Simulation summary

compound & space group & case & theory & remark & result & lab value \\
\hline
Heusler Co$_{2}$FeGe & Fm$\bar{3}$m & - & DFT-r2SCAN & - & density of states within about 0.4 eV of the Fermi level 0.256 states/eV per atom; largest spin moment on one atom 3.103 μB & - \\
tetragonal Ag$_{6}$SnSb (silver tin antimonide) & P4/mmm & - & DFT-PBEsol & - & density of states within about 0.4 eV of the Fermi level 0.281 states/eV per atom & - \\
β-yttrium pyrosilicate & C2/m & point defect B$_\text{Si}$, 1 in 6 & PBEsol+SOC & - & net spin moment of the cell 1 μB; largest spin moment on one atom 0.529 μB; largest orbital moment on one atom, in size 0.003 μB & - \\
tetragonal AgGaO$_{2}$ (silver gallium oxide) & I$\bar{4}$2d & - & DFT-HSE06 & - & volume 14 Å³ per atom & AgGaO2 (Pna21): volume = 13.59 Å³/atom (293 K, diffraction) \\
double perovskite Cl$_{6}$Cs$_{2}$NaSb & - & point defect Li$_\text{i}$ (q = 0), 30-atom cell, from the pure elements & r2SCAN+D3(BJ)-ATM & - & formation energy -0.6 eV & - \\
monoclinic MgCd$_{3}$Te$_{4}$ (magnesium cadmium telluride) & Cm & - & DFT-HSE06 & - & calculated widest gap near the Fermi level 1.905 eV; calculated gap between filled and empty levels 1.905 eV & - \\
tetragonal CuFSSr (100) & P4/nmm & 9.7 Å film & DFT-PBEsol & - & surface energy 0.7 J/m² & - \\
hexagonal Y$_{5}$NiPb$_{3}$ intermetallic & P6$_{3}$/mcm & point defect Y$_\text{Ni}$ (q = 0), 36-atom cell, from the pure elements & DFT (LDA) & doubtful: it includes the strain energy of another functional's geometry & formation energy 1.2 eV & - \\
H2CuFe2As2O10 & P-1 & - & DFT-HSE06 & not the ground state; doubtful & calculated widest gap near the Fermi level 3.582 eV; calculated gap between filled and empty levels 3.582 eV; largest spin moment on one atom 4.259 μB & - \\
tetragonal ErAu$_{4}$ intermetallic & I4/m & (110) slab, 9.4 Å film & DFT-PBEsol & - & surface energy 1.2 J/m² & - \\
cubic MoFe$_{2}$Al intermetallic & Fm$\bar{3}$m & - & PBEsol+DMFT & not the ground state & largest lasting moment of a d shell in the paramagnet 0.604 μB; largest instantaneous moment of a d shell 1.782 μB & - \\
tetragonal CsCo$_{2}$Se$_{2}$ (cesium cobalt selenide) & I4/mmm & point defect Zn$_\text{Co}$, 25% Zn & HSE12s & - & density of states within about 0.4 eV of the Fermi level 0.004 states/eV per atom; net spin moment of the cell 7 μB; largest spin moment on one atom 2.674 μB & - \\
monoclinic Co$_{3}$In$_{2}$O$_{8}$ (cobalt indium oxide) & C2/m & (110) slab, 4.9 Å film & DFT-HSE06 & doubtful & ionization potential 6.9 eV & - \\
tetragonal MnCoPd$_{2}$Ni$_{8}$ intermetallic & I4mm & - & MACE-MPA-0 (machine-learned potential) & - & volume 12 Å³ per atom & - \\
orthorhombic Bi$_{3}$O$_{7}$Si & C222$_{1}$ & - & DFT-r2SCAN & - & volume 13 Å³ per atom & - \\
YMoN3 & Ama2 & (100) surface, 3.7 Å film & r2SCAN+SOC & - & ionization potential 4.5 eV & - \\